{"compound": "NbLiK₂O₄", "space_group": "I4̄", "method": "G0W0 with spin-orbit coupling", "calculated VBM–CBM gap [eV]": 7.0}
{"compound": "Ca8Si19O40F12", "space_group": "P1", "method": "DFT-r2SCAN", "calculated VBM–CBM gap [eV]": 4.6}
{"compound": "Bi2ZnPdO6", "space_group": "C2/c", "method": "DFT-HSE06", "calculated VBM–CBM gap [eV]": 1.8}
{"compound": "LuTe", "space_group": "P6₃/mmc", "method": "r²SCAN+rVV10", "calculated VBM–CBM gap [eV]": 0.0}
{"compound": "Ni₂CaSiP", "space_group": "I4mm", "method": "DFT-r2SCAN", "calculated VBM–CBM gap [eV]": 0.0}
{"compound": "Ti₂Li₁₀Si₃O₁₅", "space_group": "Cmc2₁", "method": "DFT-HSE06", "calculated VBM–CBM gap [eV]": 5.5}
{"compound": "BiTlNa₂", "space_group": "Fm3̄m", "method": "DFT-r2SCAN", "calculated VBM–CBM gap [eV]": 0.3}
{"compound": "SnCrTlS₄", "space_group": "Pm", "method": "DFT-HSE06", "calculated VBM–CBM gap [eV]": 1.2}
{"compound": "AcKPo₂", "space_group": "I4₁/amd", "method": "DFT-HSE06", "calculated VBM–CBM gap [eV]": 2.0}
{"compound": "SrAuSeF", "space_group": "Cmme", "method": "G0W0 with spin-orbit coupling", "calculated VBM–CBM gap [eV]": 2.0}
{"compound": "AuHf₃N", "space_group": "Pm3̄m", "method": "DFT-r2SCAN", "calculated VBM–CBM gap [eV]": 0.0}
{"compound": "BaH₂TeO₂F₄", "space_group": "Pmn2₁", "method": "DD-RSH-CAM with spin-orbit coupling", "calculated VBM–CBM gap [eV]": 8.5, "observed": "optical gap 5.9 eV"}
{"compound": "Sr3Sc2O5I2", "space_group": "I213", "method": "DD-r²SCANH with spin-orbit coupling", "calculated VBM–CBM gap [eV]": 5.5}
{"compound": "TiHfK₄O₆", "space_group": "Cm", "method": "DD-r²SCANH with spin-orbit coupling", "calculated VBM–CBM gap [eV]": 7.2}
{"compound": "ZnCdNa₂P₂", "space_group": "P2₁/m", "method": "DFT-HSE06", "calculated VBM–CBM gap [eV]": 1.3}
{"compound": "CdAgSb", "space_group": "F4̄3m", "method": "r²SCAN+rVV10", "calculated VBM–CBM gap [eV]": 0.0}
{"compound": "PbNaCl₃", "space_group": "R3̄", "method": "DFT-HSE06", "calculated VBM–CBM gap [eV]": 4.5}
{"compound": "Ca₃La₂YO₁₂B₃", "space_group": "P1", "method": "DD-r²SCANH with spin-orbit coupling", "calculated VBM–CBM gap [eV]": 7.1}
{"compound": "YCd4O(BO3)3", "space_group": "Cm", "method": "DFT-HSE06", "calculated VBM–CBM gap [eV]": 3.8}
{"compound": "Ge₂HI", "space_group": "P3m1", "method": "DFT-HSE06", "calculated VBM–CBM gap [eV]": 0.8}
{"compound": "Ti₃HfK₈O₁₂", "space_group": "Amm2", "method": "DFT-r2SCAN", "calculated VBM–CBM gap [eV]": 4.1}
{"compound": "CuRbH₂", "space_group": "C2/c", "method": "DFT-HSE06", "calculated VBM–CBM gap [eV]": 2.5}
{"compound": "NbTaBi₂O₈", "space_group": "C2", "method": "DFT-HSE06", "calculated VBM–CBM gap [eV]": 3.8}
{"compound": "Ga₄P₄Se₃S₁₃", "space_group": "P1", "method": "DD-RSH-CAM with spin-orbit coupling", "calculated VBM–CBM gap [eV]": 3.6}